First-principles data

We ran r2SCAN+rVV10 on TlCl₃ [C2/m] and found that its bulk modulus K is 15 GPa.

Experiment gives TiSi2 (Fddd) a bulk modulus of 148.9 GPa (single crystal, Hill average of Nakamura's measured elastic constants). We ran r2SCAN on TiSi₂ [Cmmm] and found that its bulk modulus K is 133 GPa.

We ran r2SCAN on Pd2Cu12AgAu9 [P4mm] and found that its bulk modulus K is 155 GPa.

We ran r2SCAN+rVV10 on BiInWO₆ [Pca2₁] and found that its bulk modulus K is 111 GPa.

When SrCa₃Ni₁₃ [R3m] is calculated with r2SCAN, the bulk modulus K is 69 GPa.

We ran r2SCAN+rVV10 on Bi2O2S [Pnnm] and found that its bulk modulus K is 67 GPa.

We ran r2SCAN on Ac₄Be₃O₉ [R3] and found that its bulk modulus K is 119 GPa.

We ran r2SCAN on 9R perovskite BaSiO₃ and found that its bulk modulus K is 149 GPa.

When Y₂Ru₂Sn [Immm] is calculated with r2SCAN, the bulk modulus K is 111 GPa.

When LaPdGa₆ [P4/mmm] is calculated with r2SCAN, the bulk modulus K is 87 GPa.

We ran r2SCAN on NaAg3O4 [P21/c] and found that its bulk modulus K is 71 GPa.

When Co₈Al [I4/mmm] is calculated with r2SCAN, the bulk modulus K is 197 GPa.